Benchmark for K4CdAs2 (R-3m)

Volume: lab: 38.42 Å³/atom (diffraction) | calculated: vdW-DF3-opt2 37.24 Å³/atom; PET-OMat-S (machine-learned potential) 39.56 Å³/atom; WC 37.65 Å³/atom; DFT-LDA 35.16 Å³/atom; HSE 39.05 Å³/atom; PET-MAD-S 1.6 (machine-learned potential) 38.4 Å³/atom; GGA-PBEsol 37.51 Å³/atom; PET-OMAD-S (machine-learned potential) 37.42 Å³/atom; PBE+D3 38.84 Å³/atom; GGA-PBE 39.48 Å³/atom; HSE06+D3 35.99 Å³/atom; r²SCAN 38.44 Å³/atom; BLYP+D3(BJ) 36.01 Å³/atom; PET-OMAD-S+D3(BJ) (machine-learned potential) 34.92 Å³/atom
Lattice constant c: lab: 27.724 Å (diffraction structure determination) | calculated: HSE 27.95 Å; GGA-PBEsol 27.64 Å; r²SCAN 27.85 Å
Lattice constant a: lab: 5.797 Å (diffraction) | calculated: GGA-PBEsol 5.737 Å; r²SCAN 5.786 Å; HSE 5.821 Å